DFT results

With PBE, we obtain for GaNi2Sb (space group Pmn2_1) (remark: doubtful: it includes the strain energy of another functional's geometry) a formation energy from the elements of -0.24 eV/atom.

Measurements on SnO (P4/nmm) find a formation enthalpy of -286 kJ/mol, or -1.48 eV/atom (tetragonal). With vdW-DF-C09, we obtain for tetragonal tin monoxide a formation energy from the elements of -1.42 eV/atom.

With MS2, we obtain for CoAgCuPd (space group P3m1) (remark: doubtful: it includes the strain energy of another functional's geometry) a formation energy from the elements of 0.22 eV/atom.

With PBEsol, we obtain for In4CuAg (space group Cmme) a formation energy from the elements of -0.03 eV/atom.

Calculations on an isolated sheet of PbGeO2 (space group Pc) (1 layer) with r2SCAN+rVV10 (remark: doubtful: it includes the strain energy of another functional's geometry) yield a formation energy from the elements of -1.30 eV/atom.

With PBEsol, we obtain for TiHf2SnO8 (space group P3m1) a formation energy from the elements of -2.75 eV/atom.

Calculations on a sheet of Ti2S3Se (space group Cm) (1 layer) with PBE+D3(BJ) yield a formation energy from the elements of -1.11 eV/atom.

With SCAN, we obtain for an isolated sheet of ordered InSe0.5S0.5 (space group Pm) (1 layer) (remark: doubtful: it includes the strain energy of another functional's geometry) a formation energy from the elements of -0.65 eV/atom.

With r2SCAN, we obtain for ordered InP0.5As0.5 (space group Cm) a formation energy from the elements of -0.38 eV/atom.

With rev-vdW-DF2, we obtain for Co2NiCl5Br (space group Cm) a formation energy from the elements of -0.67 eV/atom.

Calculations on ordered Si0.5Ge0.25Sn0.25 (space group P3m1) with PBEsol (remark: doubtful: it includes the strain energy of another functional's geometry) yield a formation energy from the elements of 0.11 eV/atom.

Calculations on FeNiC2O6 (space group R-3) with PBEsol yield a formation energy from the elements of -1.21 eV/atom.

Calculations on an isolated sheet of 1T-hafnium diselenide (space group P-3m1) (1 layer) with PBE+D3(BJ) yield a formation energy from the elements of -1.23 eV/atom.

Calculations on Ga2Ag2ZrSr (space group Imm2) with r2SCAN (remark: doubtful: it includes the strain energy of another functional's geometry) yield a formation energy from the elements of -0.29 eV/atom.

As measured, KH2N (P21/m) has a formation enthalpy of -129 kJ/mol (298 K). Calculations on monoclinic KH2N (space group P2_1/m) with PBE yield a formation energy from the elements of -0.35 eV/atom.

With PBEsol, we obtain for MoTiS4 (space group Cm) (remark: doubtful: it includes the strain energy of another functional's geometry) a formation energy from the elements of -1.04 eV/atom.

Calculations on ordered Mg0.5Hg0.5O (space group P3m1) with MACE-MPA-0+D3(BJ) (machine-learned potential) yield a formation energy from the elements of -1.54 eV/atom.

Calculations on Au2Cu2InSn3 (space group P3m1) with PBEsol yield a formation energy from the elements of -0.16 eV/atom.

With PBEsol, we obtain for ordered CuBr0.75Cl0.25 (space group P-43m) a formation energy from the elements of -0.35 eV/atom.

When NiSi (Pnma) is measured, the formation enthalpy is -85.3 kJ/mol (298 K). Calculations on NiSi (space group Pmmn) with AM05 yield a formation energy from the elements of -0.60 eV/atom.

With PBE, we obtain for ordered Al0.25In0.75 (space group Pm-3m) a formation energy from the elements of 0.13 eV/atom.

With PBEsol, we obtain for Sn2MgO5 (space group Cmcm) (remark: doubtful: it includes the strain energy of another functional's geometry) a formation energy from the elements of -1.99 eV/atom.

With LDA, we obtain for Hg3CdI3Br5 (space group Pmm2) a formation energy from the elements of -0.79 eV/atom.

With PET-OMAD-S (machine-learned potential), we obtain for AuPt (space group P-6m2) a formation energy from the elements of 0.05 eV/atom.